DFT results

compound	symmetry	system	method	result	experiment
NaN5 (sodium pentazolate)	Cm	-	HSE06	average volume per atom 13 Å3/atom	-
TiFeAl	Cmcm	-	PBE	maximum local magnetic moment 1.50 Bohr magnetons; Js 0.25 T; magnitude of the spin polarization at the Fermi level 4 %; energetic preference for ferromagnetism over the lowest-lying alternative ordering 16 meV per magnetic atom	-
MgZr	P63/mmc	-	r²SCAN+rVV10	crystallographic density Dx 4.29 g cm⁻³; E_coh 3.81 eV/atom; density of states at the Fermi level 0.514 per eV per atom	-
CsCaI3 (caesium calcium iodide)	Pm-3m	-	HSE06	calculated bandgap energy 4.8 eV	-
Mg3Au	P63/mmc	-	r²SCAN	magnetic moment per atom 0.0 Bohr magnetons per atom	-
Rb2Zn(SeO3)2	R-3m	-	r²SCAN+rVV10	calculated bandgap energy 4.9 eV	-
CoU2O6	Immm	-	r²SCAN+U	average volume per atom 12 Å3/atom	-
Zr2PtAs2	P63/mmc	-	r²SCAN	average volume per atom 19 Å3/atom	-
KZnAs	P-6m2	-	r²SCAN	rigidity modulus 25 GPa; Young's modulus 61 GPa	-
HfSeS2	P21/m	-	HSE06+D3	calculated Eg^dir 1.17 eV; crystallographic density Dx 6.42 g cm⁻³	-
LiRhF6	R-3	-	r²SCAN	maximum local magnetic moment 0.99 Bohr magnetons; Js 0.00 T	-
Hf6NiSi3	Amm2	-	r²SCAN	formation energy -0.7 eV/atom	-
LiMnBO3	P-6	double counting: following, kelvin: 600	PBEsol+DMFT at 600 K	minimum of the magnetic-ion character at the VBM and at the CBM (DMFT, 0 if gapless or if the gap is set by a wide band) 0.0 %; average long-lived magnetic moment of the Mn atoms from DMFT 4.8 Bohr magnetons	-
CaUSn6	Fm-3m	-	PBE	calculated bandgap energy 0.0 eV	-
Ca2Pt2Hg	C2/c	-	r²SCAN	crystallographic density Dx 10.02 g cm⁻³; signed distance to the hull of all other phases (positive above) 8 meV atom⁻¹; E_coh 4.07 eV/atom; density of states at the Fermi level 0.37 per eV per atom	-
Li7PH4	I4/mmm	-	PBEsol	crystallographic density Dx 1.17 g cm⁻³	-
Sr2SiO4 (distrontium silicate)	Fddd	spin-unpolarized	r²SCAN	rigidity modulus 30 GPa; Young's modulus 82 GPa	-
NaAsTe2	R-3m	-	r²SCAN	crystallographic density Dx 5.11 g cm⁻³; signed distance to the hull of all other phases (positive above) 51 meV atom⁻¹; E_coh 2.53 eV/atom	-
Co(OH)F (cobalt fluoride hydroxide)	Pnma	-	r²SCAN+U+rVV10	magnetic moment per atom 0.0 Bohr magnetons per atom	-
RhIr3Ge2Si2	Pm	-	r²SCAN	average volume per atom 15 Å3/atom	-
BeAlVO4	C2/m	-	PBE	average volume per atom 9 Å3/atom	-
Li2V5F12	P312	-	PBE	average volume per atom 12 Å3/atom	-
CaTa2O6 (calcium metatantalate)	P-31m	spin-unpolarized	PBE	average volume per atom 14 Å3/atom	CaTa2O6 (Pnma): volume = 12.41 Å³/atom (diffraction)
SrLuScO4	Cmcm	-	r²SCAN	formation energy -3.6 eV/atom	-